crystal & symmetry & case & functional & remark & result & expt. \\
\hline
cubic Fe-Pd compound FePd & #221 & - & WC & not the ground state & total magnetic moment per atom 1.70 μB/atom & Fe0.5Pd0.5 (alloy, Fm-3m): saturation moment per atom = 1.586 μB \\
La$_{2}$GeBr$_{2}$ & - & ultrathin sheet & PBEsol & - & computed minimum direct energy gap 0.394 eV & - \\
α-SnO & P4/nmm & -1.6% biaxial strain in the (001) plane & PBE+D3(BJ) & - & (001) out-of-plane strain 1.034 % & - \\
orthorhombic Si$_{8}$CGe$_{7}$ & #38 & -1% uniaxial strain along [100] & r²SCAN & - & distance from silicon to the furthest atom in its first coordination sphere 2.416 Å; mean transverse normal strain 0.181 % & - \\
rhombohedral vanadium aluminum oxide (VAl$_{3}$O$_{6}$) & #146 & -1% biaxial strain in the (0001) plane & PET-OMat-S+D3(BJ) (machine-learned potential) & - & V/N 9.0 Å^3/atom & - \\
CdAl2Se2Te2 & C2 & - & SevenNet-0 (machine-learned potential) & - & Voigt–Reuss–Hill shear modulus 13.47 GPa; Hill Young's modulus E$_{H}$ 34.69 GPa & - \\
rhombohedral SbFeO$_{3}$ & #161 & - & PBE+U & - & total magnetic moment per atom 0.00 μB/atom & - \\
cubic copper vanadium selenide (Cu$_{3}$VSe$_{4}$) & #215 & - & WC & - & lowest zone-centre optic mode frequency (negative when imaginary) 62.11 cm-1 & - \\
Ba2CoWS6 & Fm-3m & at 8 GPa & PBE & - & total magnetic moment per atom 0.11 μB/atom & - \\
Li4NbO4 & I4/m & +1.5% biaxial strain in the (001) plane, other dimensions held & PET-OMAD-S (machine-learned potential) & - & strain energy per atom 2.867 meV atom⁻¹; mean biaxial stress (tension positive) 2.771 GPa & - \\
tetragonal cobalt palladium silicide (CoPdSi$_{2}$) & #99 & - & PBEsol & - & E$_{form}$ -0.52 eV atom⁻¹ & - \\
Sn2Pb5Si & P3m1 & - & PET-OMat-S (machine-learned potential) & - & Voigt–Reuss–Hill shear modulus 8.01 GPa; Hill Young's modulus E$_{H}$ 22.10 GPa; single-crystal elastic constant C11 38.94 GPa; single-crystal elastic constant C12 26.12 GPa; single-crystal elastic constant C13 24.83 GPa; single-crystal elastic constant C33 45.86 GPa & - \\